Computed values

Crystal & Space group & Case & Method & Remark & Result & experiment \\
\hline
costibite (cobalt sulfoantimonide) & - & (100) surface plane, 5.4 Å slab & r²SCAN & doubtful: it includes the strain energy of another functional's geometry & E$_{surf}$ 1.21 J/m² & - \\
IrPd2 & Cmmm & (010) surface, 11.6 Å film & PBEsol & - & average DOS within approximately ±0.2 eV of the Fermi level 1.580 states/eV per atom & - \\
ordered AlAs$_{0.5}$Sb$_{0.5}$ & Cm, monoclinic & - & PBEsol & - & volume per atom 26.0 Å³ per atom & - \\
Pd$_3$SnCd$_4$Li$_8$ & Pm-3m, cubic & - & MACE-MPA-0 (machine-learned potential) & - & formation energy -0.36 eV atom⁻¹ & - \\
AlInPSb (11-20) surface & R3m, rhombohedral & 4.3 Å slab & HSE06@PBE & - & computed minimum direct band gap 2.437 eV & - \\
La7Ni3 & P63mc & - & PBE & - & cell length a 10.11 Å; c 6.486 Å & a = 10.14, c = 6.475 Å (diffraction) \\
In$_4$CdMgS$_8$ & F-43m, cubic & - & PBE & - & formation energy -0.70 eV atom⁻¹ & - \\
ZrHf$_2$S$_6$ & C2/m, monoclinic & - & PBE+D3(BJ) & - & cell length a 18.75 Å; unit-cell edge length b 3.612 Å; c 5.742 Å; mass per unit volume 5.470 g/cm^3; average nearest-neighbor distance ⟨d$_{NN}$⟩ 2.537 Å; angle β between the conventional lattice vectors a and c 90.02 deg & - \\
ordered Hf$_{0.5}$Ti$_{0.5}$Si$_2$ (010) surface & Amm2, orthorhombic & 7.2 Å slab & PBEsol & - & average DOS within approximately ±0.2 eV of the Fermi level 0.719 states/eV per atom & - \\
AgReO4 & I41/a & - & LDA & doubtful: it includes the strain energy of another functional's geometry & formation energy -1.52 eV atom⁻¹ & formation enthalpy -736.38 kJ/mol, or -1.272 eV/atom \\
Zn$_2$SrAs$_2$ (11-20) surface & P-3m1, trigonal & 8.5 Å slab & optB88-vdW & - & ionization potential (IP) 3.96 eV & - \\
cubic indium mononitride (110) surface & - & 10.7 Å slab & WC & - & computed minimum direct band gap 0.414 eV & bulk InN (zincblende, F-43m): band gap 0.61 eV (direct) \\
wolframite indium orthotantalate & - & Ta$_{In}$ (q = 0) defect, 24-atom supercell & PBEsol & doubtful & total spin magnetic moment of the cell 0.405 μ_B; maximum local spin moment 0.173 μ_B & - \\
Si6As5P & - & sheet & PBE+D3(BJ) & doubtful & ionization potential (IP) 5.43 eV & - \\
Na$_3$K$_3$Sb$_2$O$_8$ & P2, monoclinic & - & PBEsol & - & volume per atom 14.8 Å³ per atom & - \\
PbSn4Se5 & I4/mmm & (100) surface, 4.2 Å film & LDA & - & E$_{surf}$ 0.32 J/m² & - \\
MoTaN$_2$ (11-20) surface & P3m1, trigonal & 9.2 Å slab & PBE & doubtful: it includes the strain energy of another functional's geometry & E$_{surf}$ 1.09 J/m² & - \\
SiGeO4 & Cmmm & (010) surface, 15.5 Å film & revPBE & - & computed minimum direct band gap 2.147 eV & - \\
AlFe$_2$BiO$_6$ & R3, rhombohedral & Pb$_{Bi}$ defect, 1 in every 4 substituted & PBEsol & - & computed energy gap between occupied and unoccupied states 0.101 eV & - \\
3R-niobium(IV) sulfide & - & ultrathin sheet, 2-layer stack & LDA & - & work function φ 6.36 eV & - \\
CdCaCl$_4$ & C2/m, monoclinic & - & LDA (VWN) & doubtful & orientationally averaged effective hole mass (harmonic average) 1.505 m_0 & - \\
V4AlC3 MAX phase & P63/mmc & B substituting for C (site 2 of 2), 5.56% B & PBE & - & cell length a 2.922 Å; c 22.80 Å; average nearest-neighbor distance at the 6-coordinate dopant site 2.125 Å; relative change in volume per atom 0.270 % & - \\
PdCo$_2$ & - & (110) slab, around 7 Å thick, {100} surface in the parent cubic setting, substitutional Cu on the outermost Pd sites & rVV10 & - & magnetic moment per atom 1.21 μB/atom & - \\
Cd$_2$Rh & P4/mmm, tetragonal & -0.8% biaxial strain in the (001) plane & PBEsol & - & average DOS within approximately ±0.4 eV of the Fermi level 0.376 states/eV per atom & - \\